* hexagonal titanium rhenium ruthenium nitride (TiRe4RuN2) (space group P-6m2): PBEsol mean atomic volume 12 Å^3/atom
* ZrMoRu2As2 (space group Pmn21): PBEsol mean atomic volume 15 Å^3/atom
* LiBaH3 (space group Pm-3m): r²SCAN mean atomic volume 13 Å^3/atom
* tetragonal NpOBr (space group P4/nmm): r²SCAN mean atomic volume 21 Å^3/atom
* rock-salt TiC (space group Fm-3m): PBE mean atomic volume 10 Å^3/atom; vs experiment: volume 10.13 Å³/atom (diffraction)
* GaAlS3 (space group C2/m): r2SCAN+D4 mean atomic volume 19 Å^3/atom
* rhombohedral NaGeI3 (space group R3c): r2SCAN+rVV10 mean atomic volume 36 Å^3/atom
* triclinic calcium yttrium selenide (Ca4Y2Se7) (space group P-1): r²SCAN mean atomic volume 27 Å^3/atom